At the DFT-HSE06 level, Cs2CoSeSF (Cm) (+2% uniaxial strain along [11-20], other dimensions held) shows a calculated bandgap energy of 1.9 eV.
According to DFT-HSE06, Bi2O2Se (I4/mmm) has a calculated bandgap energy of 1.2 eV.
According to DFT-HSE06, Ru2PtGa3 (P4/mmm) has a calculated bandgap energy of 0.0 eV.
At the HSE06+D3(BJ) level, oxygen (O) (Pnnm) shows a calculated bandgap energy of 6.1 eV.
According to GW (G₀W₀@r2SCAN), Na2Sb2SeS3 (R-3m) (remark: doubtful: the cell's symmetry or starting geometry may have kept it from a lower structure) has a calculated bandgap energy of 1.5 eV.
At the PBEsol+DMFT level, CoAl3 (P63/mmc) shows a calculated bandgap energy of 0.0 eV.
At the r2SCAN+D3(BJ) level, Zr3PtS6Se2 (P3m1) (-1.5% biaxial strain in the (0001) plane) shows a calculated bandgap energy of 0.5 eV.
At the HSEsol level, CH3Cl (P2_1/c) shows a calculated bandgap energy of 6.8 eV.
According to HSE06+D3, C30H12O4 (P-1) has a calculated bandgap energy of 2.1 eV. Experimentally, C30H12O4 (P-1) has an optical gap of 2.2 eV (film, UV-vis absorption onset).
According to DFT-PBEsol, Ca2ScTaO6 (P4/mmm) has a calculated bandgap energy of 1.9 eV.
According to r2SCAN+rVV10, H4CuO2F2 (C2/m) has a calculated bandgap energy of 1.4 eV.
At the DD-r2SCANH level, Al2TaPO8 (Cmmm) (at 6 GPa) shows a calculated bandgap energy of 4.1 eV.
According to DFT (LDA), Hf2Sn (I4/mmm) (+3% biaxial strain in the (001) plane) has a calculated bandgap energy of 0.0 eV.
According to HSE06+D3(BJ), γ-indium monoselenide has a calculated bandgap energy of 1.2 eV. Experimentally, it has a band gap of 1.22 eV (modulated reflectance at room temperature).
At the DFT (LDA) level, a 2D sheet of W2MoS6 shows a calculated bandgap energy of 1.6 eV.
At the rVV10 level, Zr2Al3Ni (R-3m) (on the lattice of Zr2Fe3Ni) shows a calculated bandgap energy of 0.0 eV.